w-boron nitride in P6₃mc, no. 186 | PBE+D3 | calculated energy band gap 5.26 eV; vs lab value: BN (hexagonal, P63/mmc): band gap 6.4 eV (approximate)
Pb₃C₂Ge in P3m1, no. 156 | r2SCAN | cell volume per atom 23.0 Å^3/atom
Zr₂LaKO₆ in Fm3̄m, no. 225 | MACE-MPA-0 (machine-learned potential) | heat of formation -3.19 eV atom⁻¹
ordered Hf₀.₅Zr₀.₅O₂ in P4̄m2, no. 115, +1.6% uniaxial strain parallel to [110] | PET-OMat-S+D3(BJ) (machine-learned potential) | cell volume per atom 11.3 Å^3/atom
GeSi₁₁ in Cm, no. 8 | GFN1-xTB (tight binding) (remark: doubtful) | me* 0.36 m0
Bi₂SeTe₂ in R3m, no. 160 | r2SCAN+D3(BJ) | cell volume per atom 32.7 Å^3/atom
ordered Si₀.₅Ge₂.₅N₄ in Pm, no. 6, (001) plane strained biaxially by +1.6%, remaining dimensions unchanged | PBEsol | strain energy per atom 8.091 meV/atom | avg. in-plane stress (+ = tension) 7.091 GPa
Eu2Ni5C3 in P4/mbm | PBE+U | cell volume per atom 13.9 Å^3/atom
Mg7ZnSe8 in Cmmm | MACE-MPA-0 (machine-learned potential) (remark: without LO-TO splitting) | top zone-centre optical mode 299 cm^-1
ordered W₀.₅Mo₀.₅Se₂ in Pmmn, no. 59, [010] axis strained by +1%, remaining dimensions unchanged | MACE-MPA-0+D3(BJ) (machine-learned potential) | lowest optical phonon frequency at Γ (imaginary shown as negative) 20.15 cm^-1
Sn₄NiCu₇Ca₃ in P6₃mc, no. 186 | PBE | heat of formation -0.31 eV atom⁻¹
ordered Ta₀.₅Nb₀.₅Co₂ in F4̄3m, no. 216, AFM, alternating (001) planes | PBEsol | cell volume per atom 12.2 Å^3/atom
ordered FeGa₁.₅Al₁.₅ in P2/m, no. 10, biaxially strained by +0.5% in the (001) plane | PBE (remark: doubtful) | harmonic average of the effective mass of holes over crystal directions 1.035 m0
silicon dioxide in C2/c, no. 15, biaxially strained by +1.6% in the (010) plane | Tersoff (force field) | strain energy per atom 3.038 meV/atom | avg. in-plane stress (+ = tension) 1.906 GPa
ordered AlAs₀.₅P₀.₅ in P4̄m2, no. 115, -0.5% uniaxial strain parallel to [110] | MACE-MPA-0 (machine-learned potential) | cell volume per atom 21.9 Å^3/atom
TaVO₄ in I4₁md, no. 109, biaxially strained by -2% in the (001) plane | PBEsol | magnetization M 0.33 μB per atom
NbKSe₂ in P6₃/mmc, no. 194, biaxially strained by -3% in the (0001) plane | PBEsol | strain energy per atom 19.74 meV/atom | avg. in-plane stress (+ = tension) -4.737 GPa
WCu₂S₂Se₂, freestanding sheet, strained -0.8% along both in-plane axes | LDA | calculated energy band gap 1.37 eV
Cd4HgS5 in Imm2, +1% biaxial strain in the (001) plane | PBEsol | lattice parameter along the a axis 4.171 Å | cell parameter along the b axis 20.83 Å | unit-cell parameter c 5.742 Å | crystallographic density Dx 5.396 g/cc | mean nearest-neighbor separation 2.528 Å | distance from sulfur to the closest atom in its first coordination shell 2.524 Å; vs lab value: unstrained Cd4HgS5 (phase not stated): density 5.492 g/cm³ (orthorhombic, X-ray density from lattice parameters)
ZnPdMg₄ in C2/m, no. 12, +0.5% uniaxial strain parallel to [010] | PBE | calculated energy band gap 0.00 eV
orthorhombic ZnSiN2 in Pna21, +1% uniaxial strain along [100] | r2SCAN | calculated minimum vertical band gap 4.197 eV
BiRb₃ in Fm3̄m, no. 225, 2 GPa | r2SCAN | cell volume per atom 40.0 Å^3/atom
Zr₂PbBaO₆ in P4/mmm, no. 123 | PBEsol | crystallographic density Dx 7.179 g/cc | mean nearest-neighbor separation 2.249 Å | lattice parameter along the a axis 4.162 Å | unit-cell parameter c 8.319 Å | mean Zr-site bond distance (CN = 6) 2.081 Å
Ba2ZnReO6 in Fm-3m | PBE | crystallographic density Dx 7.539 g/cc | mean nearest-neighbor separation 2.152 Å | lattice parameter along the a axis 8.184 Å | mean Re-site bond distance (CN = 6) 1.940 Å; vs lab value: a = 8.106 Å (300 K, synchrotron X-ray powder diffraction)
Sb2S3 in R-3m | vdW-DF2 (remark: without LO-TO splitting) | top zone-centre optical mode 257 cm^-1
CNb₂ in P3̄m1, no. 164 | PET-MAD-S 1.6 (machine-learned potential) | bulk modulus B 203 GPa
ZrSnS3Se in P3m1 | PET-OMat-S+D3(BJ) (machine-learned potential) | heat of formation -1.06 eV atom⁻¹
stannous oxide in Cmc2₁, no. 36, 6 GPa | HSE06@PBE | calculated energy band gap 1.55 eV; vs lab value: SnO (P4/nmm) at ambient pressure: band gap 0.7 eV (indirect, approximate)
CoPt₂CrO₄ in C2/m, no. 12, biaxially strained by -1.5% in the (001) plane | PBEsol | lattice parameter along the a axis 11.94 Å | cell parameter along the b axis 2.813 Å | unit-cell parameter c 4.967 Å | crystallographic density Dx 11.33 g/cc | mean nearest-neighbor separation 1.919 Å | distance from oxygen to the closest atom in its first coordination shell 1.892 Å
InAl2N3 in P3m1 | PBEsol | cell volume per atom 12.1 Å^3/atom
ordered Sn₀.₂₅Si₀.₇₅O₂ in C2/m, no. 12, -2% uniaxial strain parallel to [010] | PBEsol | lattice parameter along the a axis 8.629 Å | cell parameter along the b axis 5.568 Å | unit-cell parameter c 4.389 Å | crystallographic density Dx 5.215 g/cc | mean nearest-neighbor separation 1.791 Å | distance from silicon to the closest atom in its first coordination shell 1.752 Å
cubic rubidium cadmium trifluoride | SevenNet-0 (machine-learned potential) | cell volume per atom 18.3 Å^3/atom